Compound & Space group & System & lab value & Theory & Calculated E$_{gap}$ [eV] \\
\hline
CoAgAl & I4mm & - & - & revPBE & 0.00 \\
Ta & Im-3m & +4.5% biaxial strain in the (110) plane & unstrained Ta (Im-3m): band gap 0 eV (a metal, no gap) & TPSS & 0.00 \\